First-principles data

At the PBEsol level, Cu3SbS4 in P-43m (-1.2% uniaxial strain along [111]) shows a mean atomic volume of 19 A^3/atom. As measured, unstrained Cu3SbS4 (I-42m) has a volume of 19.49 Å³/atom (diffraction).